Task: estimate the GFN1-xTB (tight binding) result for hexagonal ordered Mo₀.₅W₀.₅S₂ (space group P6̄m2) (remark: doubtful: it relaxed to a cell whose proportions differ from the given one's by over 8%; without LO-TO splitting).
Answer: top zone-centre optical mode 445 cm⁻¹

Q: What does DFT (LDA) give for orthorhombic NbVS₄ (space group Cmmm) (remark: doubtful: it includes the strain energy of another functional's geometry)?
A: The ΔH_f is -1.07 eV atom⁻¹.

Q: What does MACE-MPA-0 (machine-learned potential) give for tetragonal SnHfSi₂O₈ (space group I4̄m2)?
A: The volume per atom is 11.0 Å^3/atom.

Task: estimate the HSE06@PBE result for monoclinic ordered Mg₀.₇₅Zn₀.₂₅S (space group C2/m) (+2.4% biaxial strain in the (010) plane, other dimensions held).
Answer: calculated smallest direct gap 2.861 eV

Q: What does DFT-PBEsol give for orthorhombic NiPtW (space group Imm2) (+3.6% shear strain between [001] and [100])?
A: The D(E) averaged from about 0.2 eV below to about 0.2 eV above E_F is 0.580 states/eV per atom, the average v_F is 4.561 10⁵ m/s, the strain energy is 4.514 meV atom⁻¹ and the shear stress is 2.933 GPa.

Task: estimate the DFT-PBEsol result for rhombohedral InSc₂BN₄ (space group R3̄m) (remark: doubtful: the cell is unstable against strain in DFT).
Answer: elastic stiffness coefficient c11 10.58 GPa, elastic stiffness coefficient c12 532.3 GPa, elastic stiffness coefficient c13 122.4 GPa, elastic stiffness coefficient c33 403.4 GPa and elastic stiffness coefficient c44 6.82 GPa

Q: What does DFT-PBE give for MoN (space group F-43m)?
A: The ΔH_f is -0.09 eV atom⁻¹.
Experiment gives MoN (phase not stated) a formation enthalpy of -0.369 eV/atom.

Q: What does PBE+D3(BJ) give for demicheleite-(Br) (BiSBr) (+2.25% uniaxial strain along [010], other dimensions held) (remark: doubtful)?
A: The directionally averaged hole effective mass (harmonic mean) is 0.802 m_0.

Q: What does DFT (LDA) give for B20 CoGe (at 20 GPa)?
A: The volume per atom is 10.6 Å^3/atom.

Task: estimate the r2SCAN+D3(BJ) result for Nb2S3Te (space group Pmn21).
Answer: volume per atom 21.6 Å^3/atom

Task: estimate the DFT-PBE result for cubic ordered Ba₀.₇₅Sr₀.₂₅O (space group Pm3̄m).
Answer: volume per atom 20.7 Å^3/atom

Task: estimate the DFT (LDA) result for triclinic Cd₃ZnS₃Se (space group P1) (P1 order with 42% unlike pairs) (remark: doubtful: it includes the strain energy of another functional's geometry).
Answer: ΔH_f -0.68 eV atom⁻¹

Q: What does DFT-PBE give for trigonal Ti₂SnPb₃O₉ (space group P3̄m1)?
A: The directionally averaged hole effective mass (harmonic mean) is 0.570 m_0.

Q: What does DFT (r2SCAN) give for Li2CaV2O7 (space group Cmcm)?
A: The largest atomic spin magnetic moment is 0.000 μB.

Task: estimate the DFT-PBEsol result for monoclinic Ga₃InN₂As₂ (space group Pm) (+2.25% biaxial strain in the (001) plane).
Answer: D(E) averaged from about 0.2 eV below to about 0.2 eV above E_F 0.106 states/eV per atom, strain energy 9.555 meV atom⁻¹ and mean in-plane stress (negative in compression) 3.877 GPa

Q: What does PET-OMat-S (machine-learned potential) give for tetragonal SnFe₂PbO₆ (space group P4/mmm)?
A: The lowest zone-centre optic mode frequency (negative when imaginary) is -150.8 cm⁻¹.

Q: What does DFT-PBEsol give for trigonal ordered Mg₀.₅Hg₀.₅O (space group P3m1)?
A: The volume per atom is 14.3 Å^3/atom.

Task: estimate the DFT-PBEsol result for monoclinic ordered NbAs₀.₅P₀.₅ (space group Pc) (-3% biaxial strain in the (001) plane).
Answer: largest As–ligand distance in the first coordination shell 2.583 Å and ε_zz (z normal to the (001) plane) 3.256 %

Q: What does DFT-PBEsol give for a free-standing 2D crystal of TiHfS₂Se₂ (+1.6% biaxial strain in its plane)?
A: The strain energy is 4.337 meV atom⁻¹ and the mean normal membrane stress (tension positive) is 1.114 N/m.

Task: estimate the SevenNet-0+D3(BJ) (machine-learned potential) result for SnSiCO6 (space group P2) (remark: without LO-TO splitting).
Answer: top zone-centre optical mode 1185 cm⁻¹

Q: What does HSE06@PBE give for rhombohedral Sn₂CdMgO₆ (space group R3) (-2% biaxial strain in the (0001) plane)?
A: The calculated bandgap is 3.52 eV.

Task: estimate the r2SCAN+rVV10 result for trigonal PtSn₄Se₁₀ (space group P3̄m1) (+2% uniaxial strain along [11-20]).
Answer: volume per atom 25.5 Å^3/atom

Task: estimate the DFT-PBEsol result for hexagonal Co₂OS (space group P6̄m2).
Answer: average v_F 1.901 10⁵ m/s

Task: estimate the SevenNet-l3i5 (machine-learned potential) result for trigonal ZnSn₂MgO₄ (space group P3m1).
Answer: volume per atom 15.8 Å^3/atom

Task: estimate the hybrid DFT (HSE06) result for cubic perovskite CdCsF₃ (space group Pm3̄m).
Answer: calculated bandgap 5.38 eV

Q: What does DFT (r2SCAN) give for HfN (space group P63/mmc) (+3.6% uniaxial strain along [0001])?
A: The lowest zone-centre optic mode frequency (negative when imaginary) is 117.0 cm⁻¹.

Task: estimate the PET-MAD-S 1.6+D3(BJ) (machine-learned potential) result for monoclinic AlInScN₃ (space group Cm) (-3.6% biaxial strain in the (001) plane).
Answer: strain energy 36.38 meV atom⁻¹ and mean in-plane stress (negative in compression) -10.41 GPa

Task: estimate the PET-MAD-S 1.6 (machine-learned potential) result for orthorhombic ordered Ta₀.₅Nb₀.₅N (space group Pmm2) (remark: without LO-TO splitting).
Answer: top zone-centre optical mode 605 cm⁻¹

Task: estimate the DFT-PBE result for orthorhombic AlGa₂PAs₂ (space group Imm2).
Answer: a 4.005 Å, lattice constant b 12.01 Å, cell length c 5.658 Å, mass density 4.236 g/cc, mean nearest-neighbour distance 2.423 Å and distance from phosphorus to the closest atom in its first coordination shell 2.394 Å

Task: estimate the Buckingham (force field) result for rutile (TiO₂) (+0.75% uniaxial strain along [001]).
Answer: volume per atom 10.2 Å^3/atom
Measurements on unstrained TiO2 (P42/mnm) find a volume of 10.41 Å³/atom (diffraction).

Q: What does DFT-PBEsol give for VCo2NiSi2 (space group P21/m) (-1% uniaxial strain along [001])?
A: The volume per atom is 11.2 Å^3/atom.

Task: estimate the DFT-PBEsol result for trigonal ordered Cd₀.₅Zn₀.₅O (space group P3m1).
Answer: a 3.374 Å, cell length c 5.632 Å, mass density 6.275 g/cc and mean nearest-neighbour distance 2.016 Å